First-principles data

1. AlVMo2O6 (R32): DFT (r2SCAN) highest magnetic moment on any atom 1.55 μB, saturation magnetisation μ_0M_s 0.00 T
2. Sm2FeMoO6 (P21/c): r2SCAN+U (remark: 4f moments left out) highest magnetic moment on any atom 3.96 μB, saturation magnetisation μ_0M_s 0.19 T, FM stabilisation energy against the most favourable competing order -122 meV per magnetic atom
3. KFeSe2 (P21/c): DFT (r2SCAN) highest magnetic moment on any atom 3.40 μB, saturation magnetisation μ_0M_s 0.00 T, FM stabilisation energy against the most favourable competing order -472 meV per magnetic atom; vs measured: KFeSe2 (C2/c): ordered moment 3 μB (powder, for Fe, neutron diffraction)
4. WCoGe (Pnma): DFT (r2SCAN) highest magnetic moment on any atom 0.52 μB, saturation magnetisation μ_0M_s 0.13 T, magnitude of the spin polarization at the Fermi level 2 %, FM stabilisation energy against the most favourable competing order 0.0 meV per magnetic atom
5. uranium monosilicide (Pnma): DFT (r2SCAN) highest magnetic moment on any atom 2.56 μB, saturation magnetisation μ_0M_s 0.90 T, magnitude of the spin polarization at the Fermi level 39 %, FM stabilisation energy against the most favourable competing order 16 meV per magnetic atom
6. Gd3O4 (C2/m): DFT-PBE highest magnetic moment on any atom 6.78 μB, saturation magnetisation μ_0M_s 0.00 T, FM stabilisation energy against the most favourable competing order -8 meV per magnetic atom
7. Mn2FeReO6 (P21/c): DFT (r2SCAN) highest magnetic moment on any atom 4.07 μB, saturation magnetisation μ_0M_s 0.34 T, magnitude of the spin polarization at the Fermi level 100 %, FM stabilisation energy against the most favourable competing order -24 meV per magnetic atom; vs measured: ordered moment 4.86 μB (for Fe, 1.5 K, neutron powder diffraction), saturation moment per atom 0.5 μB (magnetisation)
8. AgCr2Te3I (Ima2): DFT (r2SCAN) highest magnetic moment on any atom 3.25 μB, saturation magnetisation μ_0M_s 0.35 T, FM stabilisation energy against the most favourable competing order 36.3 meV per magnetic atom
9. CuU3N6 (P21/m): DFT (r2SCAN) highest magnetic moment on any atom 0.84 μB
10. Cs2U3Si2O13 (R-3m): DFT (r2SCAN) (remark: the magnetic order is undecided) highest magnetic moment on any atom 0.87 μB, saturation magnetisation μ_0M_s 0.07 T, FM stabilisation energy against the most favourable competing order 0.0 meV per magnetic atom
11. CaVHO2 (P4/mmm): DFT (r2SCAN) highest magnetic moment on any atom 1.17 μB, saturation magnetisation μ_0M_s 0.00 T, FM stabilisation energy against the most favourable competing order -167 meV per magnetic atom
12. Ti2Mn2SiC3 (P63/mmc): DFT (r2SCAN) highest magnetic moment on any atom 1.84 μB, saturation magnetisation μ_0M_s 0.00 T, magnitude of the spin polarization at the Fermi level 0.0 %, FM stabilisation energy against the most favourable competing order -30 meV per magnetic atom
13. TiNbO2 (P4mm): DFT (r2SCAN) highest magnetic moment on any atom 0.13 μB, saturation magnetisation μ_0M_s 0.05 T, magnitude of the spin polarization at the Fermi level 28 %
14. AgAuF5 (P2/c): DFT (r2SCAN) highest magnetic moment on any atom 0.41 μB, saturation magnetisation μ_0M_s 0.00 T, FM stabilisation energy against the most favourable competing order -54 meV per magnetic atom
15. K3FeO4 (Pnma): DFT (r2SCAN) (remark: the magnetic order is undecided) highest magnetic moment on any atom 2.05 μB, saturation magnetisation μ_0M_s 0.26 T, FM stabilisation energy against the most favourable competing order 1 meV per magnetic atom
16. LiURuO6 (P-31c): r2SCAN+U highest magnetic moment on any atom 1.49 μB, saturation magnetisation μ_0M_s 0.00 T, FM stabilisation energy against the most favourable competing order -22 meV per magnetic atom